Computed values

compound, space group, case, functional, remark, result, experiment
rhombohedral YGaN2, No. 166, -, SevenNet-0 (machine-learned potential), -, elastic constant C44 57.17 GPa; Voigt-Reuss-Hill Poisson ratio ν_VRH 0.413; longitudinal wave velocity of the polycrystalline aggregate 5.815 km s⁻¹; polycrystalline transverse sound velocity 2.242 km s⁻¹; Debye temperature from elastic wave velocities 328.5 K, -
orthorhombic MnSO4 (manganese sulfate), No. 63, -, DFT (r2SCAN), -, atomic volume 12.1 A^3/atom, volume = 12.09 Å³/atom (diffraction)
tetragonal VMo5Si2, No. 115, -, MACE-MPA-0 (machine-learned potential), -, bulk modulus 262 GPa, -
cubic Sc3SnO, No. 221, -, SCAN, -, average DOS within approximately ±0.2 eV of the Fermi level 0.955 states/eV per atom, -
hexagonal AgCu3Au3In, No. 187, under 9 GPa, DFT (r2SCAN), -, average DOS within approximately ±0.2 eV of the Fermi level 0.212 states/eV per atom, -
PdPbF6, R-3m, -, vdW-DF-C09, doubtful, direction-averaged hole mass mh (harmonic mean) 2.357 mₑ, -
tetragonal Hf3VFe4, No. 123, -, DFT (LDA), -, E_f -0.31 eV per atom, -
trigonal Mn6SSe4Te, No. 156, -, DFT (LDA), doubtful: it includes the strain energy of another functional's geometry, E_f 0.12 eV per atom, -
orthorhombic Mo2VReTe8, No. 44, "+2% biaxial strain in (010), no Poisson relaxation", evGW@r2SCAN, -, computed VBM–CBM gap 0.70 eV, -
trigonal TaNbN2, No. 164, -, DFT (r2SCAN), -, average DOS within approximately ±0.4 eV of the Fermi level 0.260 states/eV per atom, -
hexagonal AgCuFe2O4, No. 187, -, SevenNet-l3i5 (machine-learned potential), -, bulk modulus 134 GPa, -
hexagonal Au5In, No. 189, -, SevenNet-l3i5 (machine-learned potential), -, E_f -0.09 eV per atom, -
tetragonal SrMgLiSi2, No. 131, with the lattice vectors of SrMgZnSi2, PET-OMat-S (machine-learned potential), -, bulk modulus 48 GPa, -
In3Al3N4As2, P3m1, -, DFT (r2SCAN), -, average DOS within approximately ±0.4 eV of the Fermi level 0.136 states/eV per atom, -
orthorhombic EuSe2 (europium diselenide), No. 71, -, DFT (r2SCAN), -, computed VBM–CBM gap 0.00 eV, -
tetragonal CrMoN2, No. 123, -, DFT (PBEsol), -, net magnetic moment μ 0.46 Bohr magnetons per atom, -
tetragonal V8Cr, No. 139, -, PET-OMat-S (machine-learned potential), -, lowest optical-branch frequency at the BZ center (negative for an imaginary mode) 146.0 cm-1, -
monoclinic Na2AuGaF6, No. 12, +0.5% equibiaxial strain in (100), hybrid DFT (HSE06), -, lattice constant a 7.081 Å; b-axis length 8.842 Å; c-axis lattice parameter 5.571 Å; volumetric mass density 4.737 g/cm^3; mean distance to the closest neighbouring atom 1.990 Å; shortest center-to-vertex distance in the Na coordination polyhedron 2.268 Å, -
orthorhombic Fe2Pt2Ni3, No. 65, -, DFT (r2SCAN), -, volumetric mass density 12.73 g/cm^3; mean distance to the closest neighbouring atom 2.449 Å; lattice constant a 3.861 Å; b-axis length 17.51 Å; c-axis lattice parameter 2.617 Å; mean Fe-site bond distance (CN = 11) 2.596 Å, -
rhombohedral CdHg7Te8, No. 160, -, MACE-MPA-0 (machine-learned potential), -, atomic volume 37.0 A^3/atom, -
CrRu2Rh6, C2/m, "+2.4% biaxial strain in the (001) plane, other dimensions held", hybrid DFT (HSE06), -, average DOS within approximately ±0.2 eV of the Fermi level 0.795 states/eV per atom; elastic strain energy 31.79 meV atom⁻¹; average of the two in-plane principal stresses (tension taken as positive) 14.93 GPa, -
trigonal Sn5SSe5Te4, No. 156, +1% equibiaxial strain in (0001), r2SCAN+D3(BJ), -, εzz (z normal to the (0001) plane) -1.131 %, -
Ti9O17, P-1, -1% biaxial strain in the (010) plane, PET-OMat-S (machine-learned potential), -, elastic strain energy 2.234 meV atom⁻¹; average of the two in-plane principal stresses (tension taken as positive) -3.363 GPa, -
CdBr2 (cadmium bromide), -, 2D sheet, PET-MAD-S 1.6 (machine-learned potential), -, in-plane ⟨Y2D⟩ 26.02 N/m, -
trigonal PbMn2F6, No. 162, -, DFT (PBEsol), -, bulk modulus 67 GPa, -
rhombohedral LiLaS2, No. 166, -, sX-LDA, -, average electron effective mass 0.44 mₑ, -
MnRhCoGe, F-43m, -, hybrid DFT (HSE06), -, atomic volume 13.1 A^3/atom, -
orthorhombic Hf5C4N, No. 71, -, DFT (PBEsol), -, average DOS within approximately ±0.2 eV of the Fermi level 0.152 states/eV per atom; modulus of rigidity (Hill average) 203.2 GPa; Hill-averaged Young's modulus 482.1 GPa; Voigt-Reuss-Hill Poisson ratio ν_VRH 0.186; longitudinal wave velocity of the polycrystalline aggregate 6.337 km s⁻¹; polycrystalline transverse sound velocity 3.936 km s⁻¹, -
monoclinic FeInO4, No. 14, -, vdW-DF-cx, doubtful: it includes the strain energy of another functional's geometry, E_f -1.42 eV per atom, -
cubic TaNbWMo, No. 216, "[001] axis strained by +2.25%, remaining dimensions unchanged", MS2, -, average DOS within approximately ±0.2 eV of the Fermi level 0.649 states/eV per atom; mean Fermi velocity ⟨vF⟩ 7.304 10⁵ m/s; elastic strain energy 9.350 meV atom⁻¹; stress along the uniaxial loading direction (positive for tension) 8.129 GPa, -
rhombohedral PdNi6, No. 166, -, PBEsol+DMFT, -, long-time d-shell moment in the paramagnet (maximum over sites) 0.437 Bohr magnetons; largest instantaneous d-shell moment m_inst 1.048 Bohr magnetons; quasi-particle mass in units of the bare band mass 2.499, -
hexagonal Ti2AlO, No. 194, -, DFT (PBEsol), -, elastic constant C33 285.6 GPa; elastic constant C44 109.5 GPa; Voigt-Reuss-Hill Poisson ratio ν_VRH 0.258; longitudinal wave velocity of the polycrystalline aggregate 7.997 km s⁻¹; polycrystalline transverse sound velocity 4.569 km s⁻¹; Debye temperature from elastic wave velocities 648.8 K, -